Calculated properties

DFT-PBEsol gives BaAg$_2$Ga (space group R$\bar{3}$m) a lattice constant a of 4.571 Å, a lattice constant c of 17.07 Å, a density of 6.818 g/cm³ and a mean distance to the nearest neighbour of 2.847 Å. PET-OMat-S (machine-learned potential) gives ScYN$_2$ (space group C2/m) a bulk modulus of 168 GPa. DFT-PBEsol predicts that α-GeTe ((0001) in-plane biaxial strain of -1%) has a volume of 25.7 Å³ per atom. In the lab, unstrained GeTe (Fm-3m) shows a volume of 26.81 Å³/atom (diffraction). DFT-r2SCAN gives KScHf$_2$O$_6$ (space group Amm2) (remark: doubtful: it includes the strain energy of another functional's geometry) a formation energy of -3.44 eV per atom. DFT-PBE gives GeTi$_2$C$_2$Sn (space group P3m1) a density of states within about 0.2 eV of the Fermi level of 0.445 states/eV per atom. DFT-PBEsol gives IrCo (space group R$\bar{3}$m) ((11$\bar{2}$0) in-plane biaxial strain of -2.4%) a theoretical band gap of 0.00 eV. DFT-HSE06 predicts that Sn$_4$S$_7$Te (space group R3m) ((0001) in-plane biaxial strain of +2%) has a theoretical band gap of 0.98 eV. DFT-r2SCAN gives Hf2Ti3NbN6 (space group C2/m) (+2% biaxial strain in the (001) plane) a longest distance from Hf to its first shell of neighbours of 2.248 Å and a strain normal to the (001) plane of -1.012 %. PET-OMat-S (machine-learned potential) gives Ni3Sn2Bi2 (space group Cm) a shear modulus (Hill average) of 32.69 GPa, a Young's modulus (Hill average) of 86.90 GPa, a Poisson's ratio (Hill average) of 0.329, a longitudinal speed of sound in a polycrystal of 3.586 km/s, a transverse speed of sound in a polycrystal of 1.809 km/s and an elastic Debye temperature of 223.4 K. MACE-MPA-0 (machine-learned potential) predicts that Cs2LiInI6 (space group P4/mmm) (remark: doubtful: it relaxed to a cell whose proportions differ from the given one's by over 8%) has a bulk modulus of 11 GPa. DFT-r2SCAN predicts that metacinnabar (HgS) has a volume of 26.2 Å³ per atom. When it is measured, the volume is 25.05 Å³/atom (diffraction). AM05 gives MgY2Se4 (space group Fd-3m) a formation energy of -1.68 eV per atom. rigid-ion Morse (force field) predicts that Ba$_2$SrTi$_3$O$_9$ (space group P3m1) (remark: doubtful; without LO-TO splitting) has a highest zone-center phonon of 760 cm⁻¹. PET-OMat-S (machine-learned potential) gives Li$_2$Ni$_3$Ga (space group R$\bar{3}$m) (remark: without LO-TO splitting) a highest zone-center phonon of 357 cm⁻¹. MACE-MPA-0 (machine-learned potential) predicts that TiO2(B) (space group C2/m) has a volume of 12.3 Å³ per atom. In the lab, TiO2 (P42/mnm) shows a volume of 10.40 Å³/atom (diffraction). DFT-PBEsol gives CdZnTe$_2$ (space group P3m1) a volume of 31.0 Å³ per atom. DFT-r2SCAN predicts that IrPt$_7$Si$_8$ (space group Pm) has a volume of 15.0 Å³ per atom. DFT-PBEsol predicts that Pb2HfSnO6 (space group Pmm2) (+1.6% uniaxial strain along [100], other dimensions held) (remark: doubtful) has an electron effective mass of 0.34 electron masses. GFN1-xTB (tight binding) gives Ga$_3$AlP$_4$ (space group Cm) ((010) in-plane biaxial strain of -1%) an energy relative to the unstrained cell of 1.987 meV/atom and a mean in-plane stress, positive in tension of -1.453 GPa. DFT-PBE gives ScInGa2O6 (space group Cm) an electron effective mass of 0.30 electron masses. DFT-r2SCAN predicts that Hf$_2$V$_2$GeSi (space group P4mm) has a density of states within about 0.2 eV of the Fermi level of 0.392 states/eV per atom. RPBE gives LaAu$_3$GeAl (space group P2/m) a formation energy of -0.54 eV per atom. DFT-PBE gives Co (space group Fm-3m) a density of 8.997 g/cm³, a mean distance to the nearest neighbour of 2.487 Å, a lattice constant a of 3.517 Å and a mean distance from the Co site to its 12 nearest neighbours of 2.487 Å. In experiments on it, the density is 8.8 g/cm³ (fcc, 298 K) and a = 3.552 Å (fcc, 298 K, metastable phase). DFT (LDA) gives PbCdSSe (space group P3m1) a volume of 30.6 Å³ per atom.